crystal  symmetry  functional  density [g/cm³]  mean distance to the nearest neighbour [Å]  lattice constant a [Å]  mean distance from the Ni site to its 12 nearest neighbours [Å]  expt.
L12 PtNi3  Pm-3m  DFT (PBEsol)  13.20  2.546  3.601  2.546  a = 3.646 Å (295 K)